DFT results

Task: estimate the r2SCAN+rVV10 result for Rb$_2$BeSnTe$_4$ (rubidium beryllium tin telluride) in #15.
Answer: volume 36.5 A^3/atom

Measurements on FeNbO4 (P2/c) find a volume of 10.82 Å³/atom (diffraction).
Task: estimate the r2SCAN+U result for iron orthoniobate (FeNbO$_4$) in #19.
Answer: volume 11.0 A^3/atom

Q: What does HSE06 give for ZnBe$_2$N$_2$ (zinc beryllium nitride) in #166?
A: The volume is 8.9 A^3/atom.

Q: What does r²SCAN give for Zn$_2$SnGeP$_4$ in #82?
A: The volume is 21.2 A^3/atom.

Task: estimate the r²SCAN result for Cu$_3$SiTe$_3$ in #162.
Answer: volume 23.5 A^3/atom

When TiNiSn (F-43m) is measured, the volume is 17.44 Å³/atom (diffraction).
Task: estimate the HSE06 result for half-Heusler titanium nickel stannide.
Answer: volume 17.0 A^3/atom

Task: estimate the r²SCAN result for Ni3Hf7S14 in P-3.
Answer: volume 19.0 A^3/atom

As measured, CaAlO(BO3) (Ccc2) has a volume of 12.89 Å³/atom (diffraction).
Task: estimate the r²SCAN result for CaAlO(BO3) in Pccn.
Answer: volume 12.9 A^3/atom

Experimentally, SiO2 (P3221) has a volume of 12.54 Å³/atom (diffraction).
Task: estimate the r2SCAN0 result for pyrite-type silicon dioxide.
Answer: volume 7.1 A^3/atom

Q: What does HSE06 give for Na2AgAlAs2 in Ibam?
A: The volume is 21.3 A^3/atom.

Q: What does r²SCAN give for MgNb$_6$O$_{16}$ (magnesium niobium oxide) in #1?
A: The volume is 12.0 A^3/atom.

Task: estimate the r²SCAN result for Ni3Si2 in Cmcm.
Answer: volume 11.6 A^3/atom

Q: What does r2SCAN+rVV10 give for Sr$_4$Bi$_2$Te (strontium bismuth telluride) in #122?
A: The volume is 36.3 A^3/atom.

Q: What does r2SCAN+rVV10 give for Cd$_8$SbAsP$_2$I$_4$ in #5?
A: The volume is 35.1 A^3/atom.

Q: What does r²SCAN give for Li$_4$TaNb$_3$O$_{12}$ (lithium tantalum niobium oxide) in #146?
A: The volume is 10.6 A^3/atom.

Experiment gives Ca3WO6 (P21/c) a volume of 12.91 Å³/atom (diffraction).
Q: What does r2SCANh give for Ca3WO6 in P21/c?
A: The volume is 12.8 A^3/atom.

As measured, GeS2 (I-42d) has a volume of 22.88 Å³/atom (diffraction).
Task: estimate the r²SCAN result for germanium(IV) sulfide (GeS$_2$) in #122.
Answer: volume 24.2 A^3/atom

Q: What does r2SCAN+U give for Cs4FeRuO6 in C2?
A: The volume is 20.1 A^3/atom.

Q: What does r2SCAN+rVV10 give for (B$_3$P$_4$H$_{16}$)(BF$_4$) in #11?
A: The volume is 10.4 A^3/atom.

Q: What does r²SCAN give for YAgOTe in P4/nmm?
A: The volume is 20.4 A^3/atom.

Task: estimate the r²SCAN result for Li$_4$Cu$_3$Ge$_2$C$_6$ in #150.
Answer: volume 12.9 A^3/atom

Task: estimate the r²SCAN result for OsTc7N4 in P-3m1.
Answer: volume 11.1 A^3/atom

In the lab, As2S3 (P21/c) shows a volume of 23.38 Å³/atom (diffraction).
Task: estimate the r2SCAN+rVV10 result for As2S3 in Pnma.
Answer: volume 22.0 A^3/atom

Experimentally, LiCoO2 (R-3m) has a volume of 8.06 Å³/atom (diffraction).
Task: estimate the r2SCANh result for HT-lithium cobaltate.
Answer: volume 7.9 A^3/atom